First-principles data

According to r2SCAN, Pd3 Zn2 (#63) (on the lattice of Ti2Pd3) has an average nearest-neighbor distance of 2.640 angstrom and a mean distance between the zinc site and the 12 closest atoms of 2.809 angstrom. According to MACE-MPA-0+D3(BJ) (machine-learned potential), Ti3VO8 (Cm) has a mean atomic volume of 12.0 Å3/atom. Measurements on NaNbO3 (orthorhombic perovskite, Pbcm) find a formation enthalpy of -1299 kJ/mol (powder, 298 K, oxide melt solution calorimetry with thermochemical cycle). According to PBEsol, NaNbO3 (R3c) has a formation enthalpy of -2.54 eV per atom. According to rev-vdW-DF2, AlB7P8 (Pmm2) has a theoretical bandgap energy of 0.23 eV. According to PBEsol, Al3 As3 In2 P2 (#160) (at 4 GPa) (remark: without LO-TO splitting) has a highest optical phonon frequency at Γ of 448 cm^-1. At the PBE+D3(BJ) level, Mo1 Re1 Se8 W2 (#6) (-1.2% uniaxial strain along [100]) shows a mean atomic volume of 20.1 Å3/atom. At the PBEsol level, ScTaO4 (Pc) shows a bulk modulus B of 181 GPa. According to PBE, As2 Co2 La1 (#139) has an average DOS within approximately ±0.2 eV of the Fermi level of 0.601 states/eV per atom, a spin polarisation near the Fermi level of 3.61 %, a maximum site-projected spin moment of 0.789 Bohr magnetons, a ħω_p (directional average) of 3.829 eV, a ħω_p,ab of 3.429 eV and a Drude ħω_p (c-axis component) of 4.525 eV. At the LDA level, Ge3N4 (germanium(IV) nitride) (#220) (+2.4% uniaxial strain along [110]) shows a strain energy of 5.960 meV atom⁻¹ and a longitudinal stress in uniaxial tension (+) or compression (−) of 7.376 GPa. According to r2SCAN, ordered Ge0.5Si2.5N4 (#82) has a lowest zone-centre optic mode frequency (negative when imaginary) of 231.8 cm^-1, an ε∞ (isotropic average) of 4.516, a n_avg (long-wavelength limit, mean over directions) of 2.125 and a birefringence Δn (ne − no) of 0.002. According to r2SCAN, a two-dimensional (2D) nanosheet of InTe (indium(II) telluride) has an electron affinity of 3.78 eV. According to PBE, ordered Cd0.5Hg0.5S (#160) (+1% uniaxial strain along [11-20]) has a strain energy of 0.386 meV atom⁻¹ and a longitudinal stress in uniaxial tension (+) or compression (−) of 0.468 GPa. At the PBE+D3(BJ) level, Au1 Cl1 Cu1 I1 (#25) shows a lattice parameter along the a axis of 3.940 angstrom, a cell parameter along the b axis of 3.957 angstrom, a crystal density of 7.418 g/cm3 and an average nearest-neighbor distance of 2.660 angstrom. When Si3N4 (P63/m) is measured, the volume is 10.42 Å³/atom (diffraction). According to r2SCAN, β-trisilicon tetranitride has a mean atomic volume of 10.4 Å3/atom. According to LDA, Zr2InN2 (I4/mmm) (at 2 GPa) has a lowest zone-centre optic mode frequency (negative when imaginary) of 102.3 cm^-1. According to MS2, S8 Sn1 Ti2 W1 (#12) (+2% uniaxial strain along [001]) has an average DOS within approximately ±0.4 eV of the Fermi level of 0.368 states/eV per atom. According to PET-OMat-S (machine-learned potential), Ba1 H1 Si1 Y1 (#187) has a polycrystalline shear modulus in the Voigt-Reuss-Hill approximation of 19.12 GPa, an aggregate Young's modulus Y (VRH) of 49.80 GPa, a ν_VRH of 0.302, a longitudinal sound velocity vl (polycrystalline) of 4.007 km/s, a polycrystalline shear wave velocity of 2.134 km/s and a ΘD (elastic) of 242.0 K. According to r2SCAN, O6 Si2 Zr1 (#21) has a crystal density of 2.631 g/cm3, an average nearest-neighbor distance of 1.653 angstrom, a lattice parameter along the a axis of 5.165 angstrom, a cell parameter along the b axis of 9.915 angstrom, a length of lattice vector c of 5.999 angstrom and a mean distance between the zirconium site and the 4 closest atoms of 1.953 angstrom. At the PBEsol level, BaZnOS (barium zinc oxysulfide) (#63) (remark: without LO-TO splitting) shows a highest optical phonon frequency at Γ of 600 cm^-1. At the PBE level, Ba2 Nb1 O6 Ti1 (#123) (+1% uniaxial strain along [100]) shows a density of states at the Fermi level of 0.217 states/eV per atom, a strain energy of 0.951 meV atom⁻¹ and a longitudinal stress in uniaxial tension (+) or compression (−) of 2.393 GPa. At the PET-OMat-S (machine-learned potential) level, As1 B1 In1 Sb1 (#160) shows a mean atomic volume of 22.1 Å3/atom. According to HSE06@PBE, a sheet of GeP (+1.2% biaxial strain in its plane) has an ionization energy of 6.02 eV. When Zr (Im-3m) is measured, the volume is 23.72 Å³/atom (diffraction). According to PBEsol, ω-zirconium (#191) has a mean atomic volume of 22.2 Å3/atom. According to r2SCAN, a two-dimensional (2D) nanosheet of Mo1 O8 V2 has an electron band mass of 0.99 mₑ.